Computed values

When tetragonal Cd2SiS4 (space group I-42m) is calculated with DFT (PBEsol) (remark: without LO-TO splitting), the highest optical phonon frequency at Γ is 524 1/cm. When orthorhombic WGe5C6 (space group C222) is calculated with DFT (r2SCAN) (remark: without LO-TO splitting), the highest optical phonon frequency at Γ is 770 1/cm. When tetragonal AgZnPO4 (space group I-4) (+1.6% equibiaxial strain in (001), other strain components zero) is calculated with DFT (PBEsol) (remark: without LO-TO splitting), the highest optical phonon frequency at Γ is 973 1/cm. In experiments on BaO2 (I4/mmm), the highest zone-centre phonon is 843 cm⁻¹ (powder, Raman). We ran DFT (r2SCAN) on tetragonal BaO2 (space group I4/mmm) (remark: without LO-TO splitting) and found that its highest optical phonon frequency at Γ is 911 1/cm. When hexagonal BaLaZn4 (space group P6/mmm) is calculated with HSE12s (remark: without LO-TO splitting), the highest optical phonon frequency at Γ is 149 1/cm. We ran DFT (PBEsol) on monoclinic Y3AgO6 (space group P2/m) (remark: without LO-TO splitting) and found that its highest optical phonon frequency at Γ is 663 1/cm. We ran PET-OMat-S (machine-learned potential) on In4Ga3AlAs8 (space group P-4m2) (remark: without LO-TO splitting) and found that its highest optical phonon frequency at Γ is 343 1/cm. When tetragonal ZrPb2CGe2 (space group I-4m2) is calculated with SevenNet-0 (machine-learned potential) (remark: doubtful: it relaxed to a cell whose proportions differ from the given one's by over 8%; without LO-TO splitting), the highest optical phonon frequency at Γ is 439 1/cm. When orthorhombic Ta2SiGe (space group Cmmm) is calculated with DFT (PBEsol) (remark: without LO-TO splitting), the highest optical phonon frequency at Γ is 405 1/cm. When tetragonal CaMo2O4 (space group I4_1/amd) (+3.6% axial strain along [100] at fixed cross-section) is calculated with DFT (PBEsol) (remark: without LO-TO splitting), the highest optical phonon frequency at Γ is 568 1/cm. We ran rVV10 on trigonal Ca2In2S5 (space group P-3m1) (-1.6% (0001) biaxial strain) (remark: without LO-TO splitting) and found that its highest optical phonon frequency at Γ is 399 1/cm. When tetragonal Ba2Cu (space group I4/mmm) is calculated with DFT (r2SCAN) (remark: without LO-TO splitting), the highest optical phonon frequency at Γ is 102 1/cm. We ran DFT (PBEsol) on orthorhombic Rb3K3Hg3Te2Se (space group Imm2) (at 3 GPa) (remark: without LO-TO splitting) and found that its highest optical phonon frequency at Γ is 144 1/cm. We ran DFT (PBEsol) on monoclinic Cd2Sn2AsSb3 (space group C2) (+1.5% uniaxial deformation along [100]) (remark: without LO-TO splitting) and found that its highest optical phonon frequency at Γ is 202 1/cm. We ran vdW-DF2 on Ag2In3 (space group P-3m1) (remark: without LO-TO splitting) and found that its highest optical phonon frequency at Γ is 95 1/cm. When tetragonal Li2SrTiO4 (space group I-42m) (at the lattice parameters of Li2BaTiO4) is calculated with DFT (PBEsol) (remark: without LO-TO splitting), the highest optical phonon frequency at Γ is 691 1/cm. When inverse Heusler Fe2CoSi (space group F-43m) (+0.75% (001) biaxial strain) is calculated with DFT (r2SCAN) (remark: without LO-TO splitting), the highest optical phonon frequency at Γ is 340 1/cm. When orthorhombic Nb5V (space group Cmmm) is calculated with hybrid DFT (HSE06) (remark: without LO-TO splitting), the highest optical phonon frequency at Γ is 249 1/cm. We ran DFT (r2SCAN) on tetragonal Ga4AlN4As (space group I-4m2) (remark: without LO-TO splitting) and found that its highest optical phonon frequency at Γ is 676 1/cm. We ran PET-MAD-S 1.6 (machine-learned potential) on Mg2LaCdP3 (space group P63/mmc) (remark: without LO-TO splitting) and found that its highest optical phonon frequency at Γ is 379 1/cm. We ran rVV10 on monoclinic Sn2PbGeSe2Te2 (space group Pm) (+1.6% equibiaxial strain in (001), other strain components zero) (remark: without LO-TO splitting) and found that its highest optical phonon frequency at Γ is 172 1/cm. We ran SevenNet-l3i5 (machine-learned potential) on rhombohedral CdTl4Sb4Se (space group R3m) (remark: without LO-TO splitting) and found that its highest optical phonon frequency at Γ is 150 1/cm. When hexagonal SrHOI (space group P6_3mc) (at 1.5 GPa) is calculated with DFT (PBEsol) (remark: without LO-TO splitting), the highest optical phonon frequency at Γ is 3558 1/cm. We ran HISS on Zr2Ti2GeSi (space group P4mm) (+2% biaxial strain in the (001) plane, other dimensions held) (remark: without LO-TO splitting) and found that its highest optical phonon frequency at Γ is 340 1/cm. When tetragonal EuPdGe3 (space group I4mm) is calculated with DFT (r2SCAN) (remark: without LO-TO splitting), the highest optical phonon frequency at Γ is 224 1/cm. When orthorhombic RuAuO3 (space group Pmmm) is calculated with DFT (PBEsol) (remark: without LO-TO splitting), the highest optical phonon frequency at Γ is 843 1/cm. When trigonal Cd4Zn4S7Se (space group P3m1) is calculated with PET-OMat-S (machine-learned potential) (remark: without LO-TO splitting), the highest optical phonon frequency at Γ is 319 1/cm. We ran DFT (PBEsol) on rhombohedral GaGeSb (space group R-3m) (remark: without LO-TO splitting) and found that its highest optical phonon frequency at Γ is 248 1/cm. When Ti2Sn3S4Se6 (space group P3m1) (on the lattice of Hf2Sn3S4Se6) is calculated with PET-OMat-S+D3(BJ) (machine-learned potential) (remark: without LO-TO splitting), the highest optical phonon frequency at Γ is 325 1/cm. As measured, MoO2 (monoclinic, P21/c) has a highest zone-centre phonon of 740 cm⁻¹ (film, Raman spectroscopy). When rutile MoO2 (space group P42/mnm) (+2.4% shear strain between [110] and [001]) is calculated with SevenNet-l3i5 (machine-learned potential) (remark: without LO-TO splitting), the highest optical phonon frequency at Γ is 819 1/cm. When orthorhombic BaMg2O3 (space group Immm) (at 2 GPa) is calculated with DFT (r2SCAN) (remark: without LO-TO splitting), the highest optical phonon frequency at Γ is 544 1/cm. When monoclinic BaAu2SnO2Se2 (space group C2) is calculated with DFT (r2SCAN) (remark: without LO-TO splitting), the highest optical phonon frequency at Γ is 591 1/cm.